Q: What does r²SCAN+D3(BJ)-ATM give for Ti4C2SSe (space group P-6m2, No. 187)?
A: The atomic volume is 12.8 Å³ per atom.

Q: What does GGA-PBEsol give for half-Heusler TiCoAs?
A: The atomic volume is 14.2 Å³ per atom.

Task: estimate the GGA-PBEsol result for ScZrTi2P2 (space group I4mm).
Answer: atomic volume 16.0 Å³ per atom

Task: estimate the SevenNet-0 (machine-learned potential) result for Ruddlesden-Popper strontium orthotitanate.
Answer: atomic volume 14.0 Å³ per atom
Measurements on Sr2TiO4 (I4/mmm) find a volume of 13.58 Å³/atom (diffraction).

Q: What does SevenNet-0 (machine-learned potential) give for Sc4GeS3 (space group I4/mmm, No. 139)?
A: The atomic volume is 18.6 Å³ per atom.

Task: estimate the PET-OMat-S (machine-learned potential) result for Rb3NbSe2Te2 (space group Fmm2, No. 42).
Answer: atomic volume 42.1 Å³ per atom

Q: What does PET-OMat-S (machine-learned potential) give for Ta3TiP4 (space group C2, No. 5)?
A: The atomic volume is 15.8 Å³ per atom.

Q: What does MACE-MPA-0 (machine-learned potential) give for Ta8V3Mo (space group I4mm, No. 107)?
A: The atomic volume is 16.8 Å³ per atom.

Q: What does PET-OMat-S (machine-learned potential) give for Pd2AsTe (space group P21/c)?
A: The atomic volume is 19.9 Å³ per atom.

Q: What does GGA-PBEsol give for Ta3NbIr2Al6 (space group P3m1, No. 156)?
A: The atomic volume is 15.2 Å³ per atom.

Q: What does r²SCAN give for Na3ScF6 (space group P21/c)?
A: The atomic volume is 12.9 Å³ per atom.
Experimentally, it has a volume of 13.20 Å³/atom (diffraction).

Task: estimate the GGA-PBEsol result for Ni3AgSn3 (space group Cm, No. 8).
Answer: atomic volume 16.8 Å³ per atom

Task: estimate the PET-MAD-S 1.6 (machine-learned potential) result for RaZnPF (space group P4/nmm, No. 129).
Answer: atomic volume 22.4 Å³ per atom

Task: estimate the MACE-MPA-0 (machine-learned potential) result for Sr2CdO3 (space group Immm, No. 71).
Answer: atomic volume 16.1 Å³ per atom

Q: What does PET-OMat-S (machine-learned potential) give for Ca2Rh2Sb (space group C2/c)?
A: The atomic volume is 22.5 Å³ per atom.

Q: What does r²SCAN+rVV10 give for potassium hexafluoronickelate(IV) (space group Fm-3m, No. 225)?
A: The atomic volume is 13.9 Å³ per atom.

Task: estimate the PET-MAD-S 1.6 (machine-learned potential) result for Cu4Al4S4Te3Se (space group Pm).
Answer: atomic volume 21.9 Å³ per atom

Task: estimate the HSEsol result for Ni3Cu5 (space group Cmmm, No. 65).
Answer: atomic volume 10.9 Å³ per atom

Q: What does r²SCAN give for Sc3Pd2Al3Si (space group P-62m, No. 189)?
A: The atomic volume is 17.5 Å³ per atom.

Q: What does PET-OMat-S (machine-learned potential) give for Ta3NbAs4Se4 (space group C2, No. 5)?
A: The atomic volume is 19.1 Å³ per atom.

Q: What does HSE06 give for MgZn4S4Te (space group R3m, No. 160)?
A: The atomic volume is 22.2 Å³ per atom.

Q: What does GGA-PBEsol give for Mg2ZnSnSe4 (space group I-42m, No. 121)?
A: The atomic volume is 27.5 Å³ per atom.

Q: What does GGA-PBEsol give for lithium tellurate (space group P4122, No. 91)?
A: The atomic volume is 10.9 Å³ per atom.
Measurements on it find a volume of 10.82 Å³/atom (diffraction).

Task: estimate the r²SCAN result for Zr3Ti3GaBi2 (space group P-62m, No. 189).
Answer: atomic volume 20.7 Å³ per atom